Calculated properties

tetragonal Ti5IrO12 (space group I41md, no. 109) by r2SCAN+U => volume 10.5 A^3/atom
trigonal Mg3Si2S6 (space group P-31c, no. 163) by HSE06 => volume 19.9 A^3/atom
tetragonal BiCu2O4 (space group I41/a, no. 88) by r2SCAN+U+rVV10 => volume 11.5 A^3/atom
hexagonal BaZrGe3O9 (space group P-6c2, no. 188) by r2SCAN => volume 15.7 A^3/atom
orthorhombic LuAsO4 (lutetium orthoarsenate) (space group Cmcm, no. 63) by r2SCAN => volume 13.9 A^3/atom [experiment: LuAsO4 (I41/amd): volume 12.53 Å³/atom (diffraction)]
rhombohedral Ti3C (space group R-3m, no. 166), spin polarization neglected by r2SCAN => volume 14.3 A^3/atom
monoclinic LaMoN3 (space group C2/c, no. 15) by r2SCAN => volume 16.3 A^3/atom
monoclinic Sr4Zr2TiO8Se2 (space group Pc, no. 7) by r2SCAN => volume 16.2 A^3/atom
monoclinic Mg2Ge3O8 (space group C2/m, no. 12) by HSE06 => volume 10.3 A^3/atom
K2Sr2Te3 (space group R-3m) by vdW-DF-cx => volume 37.0 A^3/atom
tetragonal NbW2Au (space group P4/nmm, no. 129) by r2SCAN => volume 16.7 A^3/atom
cubic Sr7HgO8 (space group Fm-3m, no. 225) by r2SCAN => volume 16.8 A^3/atom
monoclinic Ca6Ge8SbO24 (space group C2, no. 5) by r2SCAN => volume 12.0 A^3/atom
Ta4PtZn2 (space group P6222) by r2SCAN => volume 16.2 A^3/atom
orthorhombic LaRh2Si (space group Cmcm, no. 63) by r2SCAN => volume 18.8 A^3/atom
Na2SrTeI2 (space group I4/mmm) by r2SCAN+rVV10 => volume 34.7 A^3/atom
orthorhombic Y2Ge5 (space group Pmmn, no. 59) by r2SCAN => volume 21.0 A^3/atom
Mg3V4Ru8Ge (space group Pm-3m) by PBEsol => volume 13.5 A^3/atom
trigonal Mg2Ta2V2O9 (space group P-3c1, no. 165) by HSE06 => volume 10.9 A^3/atom
ScAsTe (space group P4/nmm) by r2SCAN => volume 22.4 A^3/atom
BaZr4Ru2Bi2 (space group P4/mmm) by r2SCAN => volume 25.8 A^3/atom
tetragonal La6Sc4Ga5BO24 (space group I-4c2, no. 120) by HSE06 => volume 12.9 A^3/atom
MgTi2N (space group P-3m1) by r2SCAN => volume 14.6 A^3/atom
orthorhombic Mn2InN (space group Cmcm, no. 63) by r2SCAN => volume 14.8 A^3/atom
monoclinic SnTaO4 (space group C2/c, no. 15) by r2SCAN => volume 12.8 A^3/atom
PrNiSb2 (space group P4/nmm) by r2SCAN => volume 24.0 A^3/atom
PrCo2Ge2 (space group I4/mmm) by r2SCAN => volume 16.9 A^3/atom
hexagonal TaW3C4 (space group P63/mmc, no. 194) by r2SCAN => volume 10.7 A^3/atom
Ti5PtB8 (space group P-6m2) by r2SCAN => volume 9.6 A^3/atom
tetragonal BiCuOTe (bismuth copper oxytelluride) (space group P4/nmm, no. 129) by HSE06 => volume 19.5 A^3/atom
Zr4Mn3Fe3Pd2 (space group P-6m2) by r2SCAN => volume 16.4 A^3/atom
cubic CoNiBeSi (space group F-43m, no. 216) by r2SCAN => volume 9.7 A^3/atom